* Ni$_{3}$PdSi$_{4}$ (space group Pm), uniaxial [010] strain of +2.4%: rSCAN cell volume per atom 13 Å3/atom
* K$_{4}$Sb$_{3}$ (space group Cmcm): PET-OMat-S (machine-learned potential) cell volume per atom 41 Å3/atom
* Sn2PtS5Se (space group P3m1), -1% uniaxial strain along [0001]: PBE+D3(BJ) cell volume per atom 21 Å3/atom
* SnSiGe$_{2}$ (space group P$\bar{4}$m2): DFT (PBEsol) cell volume per atom 25 Å3/atom
* InGaSb2N4 (space group R3m): DFT (PBE) cell volume per atom 16 Å3/atom
* AuInSn (space group Amm2), uniaxial [001] strain of -2%: PET-OMAD-S (machine-learned potential) cell volume per atom 24 Å3/atom
* Hf$_{4}$ZrC$_{2}$N$_{3}$ (space group Imm2), under biaxial strain of -0.5% in the (001) plane: MACE-MPA-0 (machine-learned potential) cell volume per atom 12 Å3/atom
* FeSi-type CoGe: PET-MAD-S 1.6 (machine-learned potential) cell volume per atom 12 Å3/atom
* As$_{3}$Se$_{2}$S (space group P$\bar{3}$m1), at 10 GPa: DFT-LDA cell volume per atom 18 Å3/atom
* YTaO$_{4}$ (space group P2$_{1}$): SevenNet-0+D3(BJ) (machine-learned potential) cell volume per atom 12 Å3/atom [lab value: YTaO4 (P2/c): volume = 12.22 Å³/atom (diffraction)]
* α-NaAlO$_{2}$, under biaxial strain of -1.2% in the (0001) plane: PET-OMat-S (machine-learned potential) cell volume per atom 10 Å3/atom
* BaSrRu$_{2}$O$_{6}$ (space group Imm2): AM05 cell volume per atom 12 Å3/atom
* InGa$_{3}$P$_{3}$As (space group Cm): GFN1-xTB (tight binding) cell volume per atom 23 Å3/atom
* Pb$_{3}$C$_{2}$Ge (space group P3m1): DFT (PBE) cell volume per atom 24 Å3/atom
* Fe4Co5Ni (space group P4/mmm): DFT (PBEsol) cell volume per atom 11 Å3/atom
* AuScSn$_{2}$O$_{6}$ (space group Pmm2), at 2.5 GPa: DFT (PBEsol) cell volume per atom 13 Å3/atom
* TiSi (space group Cmmm), +1% biaxial strain in the (010) plane: r2SCAN meta-GGA cell volume per atom 14 Å3/atom
* CoPt$_{4}$Ni$_{3}$ (space group P4mm): DFT (PBE) cell volume per atom 13 Å3/atom
* MnTe (space group Fm$\bar{3}$m), under biaxial strain of +0.5% in the (111) plane: DFT (PBEsol) (remark: not the ground state) cell volume per atom 22 Å3/atom [lab value: unstrained MnTe (P63/mmc): volume = 26.62 Å³/atom (diffraction)]
* AlWMo$_{2}$ (space group P2/m), under biaxial strain of -0.8% in the (100) plane: DFT (PBEsol) cell volume per atom 15 Å3/atom
* In$_{2}$AlGaO$_{6}$ (space group R3), under biaxial strain of +2.4% in the (0001) plane: PET-OMAD-S+D3(BJ) (machine-learned potential) cell volume per atom 11 Å3/atom
* Nb: vdW-DF-cx cell volume per atom 18 Å3/atom [lab value: volume = 18.07 Å³/atom (diffraction)]
* LuBiAl$_{2}$O$_{6}$ (space group R3): MACE-MPA-0 (machine-learned potential) cell volume per atom 11 Å3/atom
* ZrTi3Si3Ge (space group Pm), +2.4% biaxial strain in the (001) plane: DFT (PBEsol) cell volume per atom 16 Å3/atom